Computed values

formula & symmetry & system & theory & remark & result & observed \\
\hline
Cd5Hg2STe6 & Cm & - & r2SCAN & - & mean distance between the Hg site and its first-shell neighbors 2.791 angstrom & - \\
CoMn2NbO6 & P1 & - & r2SCAN+rVV10 & - & V/N 10.8 Å3/atom & - \\
alpha-N & Pa-3 & +1.5% shear strain between [001] and [110] & r2SCAN+D3(BJ) & doubtful & harmonic average of the effective mass of holes over crystal directions 8.327 m_e & - \\
CsNaBi3 & No. 69 & - & r2SCAN & - & D_calc 6.054 g cm⁻³; avg. NN distance rNN 3.245 angstrom; unit-cell parameter a 9.065 angstrom; unit-cell parameter b 10.31 angstrom; lattice constant c 18.38 angstrom; mean bond length between the Na site and its 10 nearest neighbours 3.710 angstrom & - \\
C6H6N4O2 & P-1 & at 2 GPa & r2SCAN+D3(BJ) & - & V/N 8.3 Å3/atom & C6H6N4O2 (P-1) at ambient pressure: volume 9.31 Å³/atom (153 K, diffraction) \\
Ca8Co & Fm-3m & -1.5% uniaxial strain along [110] & HSE06 & doubtful & density of states within about 0.2 eV of the Fermi energy 0.589 states/eV per atom & - \\
PtTl2F6 & No. 164 & uniaxially strained by +3% along [1-100] & r2SCANh & - & calculated smallest valence-to-conduction band gap at the same k-point 3.610 eV; median energy of optical excitations 8.200 eV & - \\
NiSb4Te7 & No. 164 & at 6 GPa & optPBE-vdW & - & V/N 27.6 Å3/atom & - \\
Al4Ge4Te3S & No. 6 & with the lattice vectors of Ga4Ge4Te3S & rev-vdW-DF2 & - & harmonic average of the effective mass of holes over crystal directions 0.352 m_e & - \\
CrMo2C2 & No. 166 & with the lattice vectors of VMo2C2 & r2SCAN+rVV10 & - & density of states within about 0.2 eV of the Fermi energy 0.541 states/eV per atom; spin polarization near the Fermi level -0.11 %; maximum atom-resolved spin moment 2.045 μ_B & - \\
Li2TiCl6 & No. 162 & - & PET-OMAD-S+D3(BJ) (machine-learned potential) & - & elastic constant C44 7.14 GPa; Poisson's ratio (Voigt–Reuss–Hill average) 0.246 & - \\
Rb2RuI6 & No. 225 & - & MACE-MPA-0 (machine-learned potential) & - & aggregate compressional wave velocity VP 1.688 km s⁻¹; isotropic aggregate VS 0.916 km s⁻¹; ΘD (elastic) 87.59 K & - \\
TiTaNiSi3 & No. 38 & - & PBEsol & - & calculated E_gap 0.00 eV & - \\
PtVMoS6 & No. 8 & - & rev-vdW-DF2 & - & E_f -0.75 eV atom⁻¹ & - \\
Ni2PdAl & No. 123 & with the lattice vectors of PdPt2Al & r2SCAN & - & density of states within about 0.2 eV of the Fermi energy 0.731 states/eV per atom; mean Fermi velocity ⟨vF⟩ 2.771 10⁵ m/s; spin polarization near the Fermi level -65.94 %; maximum atom-resolved spin moment 0.520 μ_B & - \\
A15 V3Au & - & - & HSEsol & - & density of states within about 0.2 eV of the Fermi energy 0.623 states/eV per atom & - \\
sulfur & No. 154 & - & GW (G0W0@r2SCAN) & - & calculated E_gap 4.10 eV & S (Fddd): band gap 2.65 eV (298 K) \\
RbKZnTe & No. 216 & - & PET-MAD-S 1.6 (machine-learned potential) & - & V/N 37.5 Å3/atom & - \\
CaSnS2 & No. 123 & - & r2SCAN & - & unit-cell parameter a 4.076 angstrom; lattice constant c 5.764 angstrom; D_calc 3.866 g cm⁻³; avg. NN distance rNN 2.882 angstrom & - \\
Cu2CrGeSe4 & No. 121 & - & CHGNet 0.3.0 (machine-learned potential) & - & V/N 22.8 Å3/atom & - \\
ScHSSe & No. 36 & - & HSE06+D3(BJ) & - & calculated smallest valence-to-conduction band gap at the same k-point 2.485 eV; harmonic average of the effective mass of holes over crystal directions 0.501 m_e & - \\
COTe & R3m & - & DD-r2SCANH & - & calculated E_gap 5.52 eV & - \\
Al2SeS & No. 8 & - & SCAN & doubtful: it includes the strain energy of another functional's geometry & E_f -0.89 eV atom⁻¹ & - \\
C12H8AgN5Te3 & No. 5 & - & r2SCAN & doubtful: it includes the strain energy of another functional's geometry & E_f 0.15 eV atom⁻¹ & - \\